First-principles data

Crystal  Symmetry  System  expt.  Functional  Remark  Result
alpha-cesium chromium trichloride  -  FM ordering  -  LDA  doubtful: it includes the strain energy of another functional's geometry  ΔH_f -1.63 eV per atom
Ge3Si3N8  Pm  -0.75% biaxial strain in the (001) plane  -  HSE06@PBE  -  calculated energy gap 4.99 eV
Au1 Cu1 Si4 Ti2  P4̄m2, no. 115  -  -  PBE  -  DOS near E_F (about ±0.2 eV) 0.463 states/eV per atom
rock-salt strontium sulfide  -  [001] axis strained by +3%, remaining dimensions unchanged  -  PBEsol+D3(BJ)  doubtful  electron effective mass 0.40 m₀
1H-CaAlSi  -  biaxially strained by +1.5% in the (0001) plane  -  PBE  -  minimum optical phonon frequency ω_min at the Γ point (imaginary modes negative) 109.4 cm⁻¹
alpha-cesium chloride  -  -  CsCl (Pm-3m): highest zone-centre phonon = 101 cm⁻¹ (film, far-infrared transmission)  PBEsol  without LO-TO splitting  ω_max(Γ) 93 cm⁻¹
Pb3ZrTi2O9  Pm  +0.8% uniaxial strain along [001]  -  PBEsol  -  maximum distance from Ti to its first-shell neighbors 2.263 angstrom; ⟨ε_⊥⟩ -0.198 %
SnCN2  R-3m  -  -  PBEsol  -  minimum optical phonon frequency ω_min at the Γ point (imaginary modes negative) 11.39 cm⁻¹
zinc-blende Si₀.₅Ge₀.₅  -  pressure: 1 GPa  Si0.5Ge0.5 (diamond-type random alloy, Fd-3m): highest zone-centre phonon = 490 cm⁻¹ (film, 300 K, Raman scattering)  PET-OMat-S (machine-learned potential)  without LO-TO splitting  ω_max(Γ) 404 cm⁻¹
zinc-blende ZnS  F-43m  +1% biaxial strain in the (001) plane  -  PBEsol  -  minimum optical phonon frequency ω_min at the Γ point (imaginary modes negative) 276.2 cm⁻¹
Hf2ZrVN4  Cmmm  -  -  PBEsol  -  ΔH_f -1.67 eV per atom
ordered MnS₀.₅Se₀.₅  P3m1, no. 156  biaxially strained by +0.8% in the (101̄0) plane  -  PBEsol  not the ground state; doubtful  DOS near E_F (about ±0.2 eV) 0.418 states/eV per atom; spin polarization ratio near the Fermi energy -40.32 %